DFT results

SevenNet-l3i5 (machine-learned potential) gives LiScPb2O6 in R3 a volume per atom of 13 Å^3/atom. PET-OMat-S (machine-learned potential) predicts that ZnMn3O4 in P-43m (remark: not the ground state) has a volume per atom of 14 Å^3/atom. PET-MAD-S 1.6 (machine-learned potential) predicts that Mo3Nb2Hf in Amm2 has a volume per atom of 17 Å^3/atom. vdW-DF3-opt2 predicts that Ni2PdIrSi2 in P4mm has a volume per atom of 12 Å^3/atom. DFT-PBEsol predicts that InCu4Fe in F-43m (remark: not the ground state) has a volume per atom of 13 Å^3/atom. PET-OMAD-S (machine-learned potential) gives BaNa2 in P63/mmc a volume per atom of 44 Å^3/atom. In the lab, it shows a volume of 47.33 Å³/atom (diffraction). WC gives zinc-blende GaN in F-43m (+3% uniaxial strain along [111]) a volume per atom of 12 Å^3/atom. In experiments on unstrained GaN (P63mc), the volume is 11.52 Å³/atom (diffraction). PET-OMAD-S (machine-learned potential) predicts that La2Zn2PSbO2 in P4mm (-1.5% uniaxial strain along [100]) has a volume per atom of 19 Å^3/atom.